How well do first-principles methods describe C5H12CuN2O4 (P-1)?

Volume. Calculations give 8.23 Å³/atom with r²SCAN+rVV10. In the lab it is 8.57 Å³/atom (123 K, diffraction).